Within GGA-PBEsol, Hg4Se3Te (space group P3m1) (remark: without LO-TO splitting) is found to have a top zone-centre optical mode of 172 1/cm.
TiMnRhSn (space group F-43m) was studied in GGA-PBEsol (remark: without LO-TO splitting), where its top zone-centre optical mode equals 243 1/cm.
Within GGA-PBEsol, Sc2Mg3O6 (space group #160) (remark: without LO-TO splitting) is found to have a top zone-centre optical mode of 683 1/cm.
BN (space group #216) was studied in AM05 (remark: without LO-TO splitting), where its top zone-centre optical mode equals 1052 1/cm. Measurements on it find a highest zone-centre phonon of 1056 cm⁻¹ (zinc blende (cubic), Raman scattering).
Within HSE, ZnMg3STe3 (space group #160) (remark: without LO-TO splitting) is found to have a top zone-centre optical mode of 297 1/cm.
Al2Cu2RhPtTi2 (space group #115) was studied in SevenNet-0 (machine-learned potential) (remark: doubtful: it relaxed to a cell whose proportions differ from the given one's by over 8%; without LO-TO splitting), where its top zone-centre optical mode equals 262 1/cm.
Within HSE06+D3(BJ), OsOCl2 (space group #71) (remark: without LO-TO splitting) is found to have a top zone-centre optical mode of 900 1/cm.
Within r²SCAN, Pd2LaSbAs (space group #63) (on the lattice of LaMn2SbAs) (remark: without LO-TO splitting) is found to have a top zone-centre optical mode of 172 1/cm.
MgZn5S2Te4 (space group P3m1) was studied in GGA-PBEsol (remark: without LO-TO splitting), where its top zone-centre optical mode equals 320 1/cm.
Within GGA-PBEsol, Sc5Al2N7 (space group R-3m) (+1.5% biaxial strain in the (0001) plane) (remark: without LO-TO splitting) is found to have a top zone-centre optical mode of 693 1/cm.
Within GGA-PBEsol, AgPtPd2 (space group #123) (remark: without LO-TO splitting) is found to have a top zone-centre optical mode of 205 1/cm.
Within GGA-PBEsol, Ni3AgN (space group Pm-3m) (+3% biaxial strain in the (001) plane, other dimensions held) (remark: without LO-TO splitting) is found to have a top zone-centre optical mode of 531 1/cm.
ZnSc2Ta3 (space group #123) was studied in GGA-PBEsol (remark: without LO-TO splitting), where its top zone-centre optical mode equals 211 1/cm.
Within PET-OMat-S (machine-learned potential), MgCd2S3 (space group #186) (remark: without LO-TO splitting) is found to have a top zone-centre optical mode of 362 1/cm.
Pb2AlYMg (space group #156) was studied in HSE (remark: without LO-TO splitting), where its top zone-centre optical mode equals 238 1/cm.
Ga2InBSb4 (space group #6) was studied in GGA-PBEsol (remark: without LO-TO splitting), where its top zone-centre optical mode equals 484 1/cm.
In5GaAs2Bi4 (space group #5) was studied in PET-OMat-S (machine-learned potential) (remark: without LO-TO splitting), where its top zone-centre optical mode equals 191 1/cm.
Within SevenNet-l3i5+D3(BJ) (machine-learned potential), TlPbKBr6 (space group #149) (remark: without LO-TO splitting) is found to have a top zone-centre optical mode of 137 1/cm.
Ga4CO4 (space group #82) (+1.5% uniaxial strain along [110]) was studied in GGA-PBEsol (remark: without LO-TO splitting), where its top zone-centre optical mode equals 750 1/cm.
Sc3Sn (space group P63/mmc) was studied in PET-OMat-S (machine-learned potential) (remark: without LO-TO splitting), where its top zone-centre optical mode equals 238 1/cm.
Within BEEF-vdW, TiSe (space group P-6m2) (remark: without LO-TO splitting) is found to have a top zone-centre optical mode of 276 1/cm.
CuCN (space group #183) was studied in rVV10 (remark: without LO-TO splitting), where its top zone-centre optical mode equals 2188 1/cm.
Within r²SCAN, MgBaSe2 (space group #63) (on the lattice of BaMgS2) (remark: without LO-TO splitting) is found to have a top zone-centre optical mode of 372 1/cm.
Hf2GeN4 (space group #164) was studied in GGA-PBEsol (remark: without LO-TO splitting), where its top zone-centre optical mode equals 951 1/cm.
SnAgLaSr (space group #216) was studied in MACE-MPA-0 (machine-learned potential) (remark: without LO-TO splitting), where its top zone-centre optical mode equals 120 1/cm.
Within GGA-PBEsol, CaMoN2 (space group P63/mmc) (remark: without LO-TO splitting) is found to have a top zone-centre optical mode of 755 1/cm.
ZnHgS2 (space group #31) was studied in r²SCAN (remark: without LO-TO splitting), where its top zone-centre optical mode equals 319 1/cm.
BaIrSnO6 (space group P312) (on the lattice of BaIrGeO6) was studied in HSE (remark: without LO-TO splitting), where its top zone-centre optical mode equals 772 1/cm.
Within r²SCAN, Co2ZnGe2 (space group P-3m1) (on the lattice of Co2SiGe2) (remark: without LO-TO splitting) is found to have a top zone-centre optical mode of 289 1/cm.
YGaSi2 (space group P4/mmm) was studied in MACE-MPA-0 (machine-learned potential) (remark: without LO-TO splitting), where its top zone-centre optical mode equals 243 1/cm.
Within GGA-PBEsol, AlZnIr2 (space group #123) (remark: without LO-TO splitting) is found to have a top zone-centre optical mode of 372 1/cm.
InCuAgSc (space group #216) was studied in HISS (remark: without LO-TO splitting), where its top zone-centre optical mode equals 220 1/cm.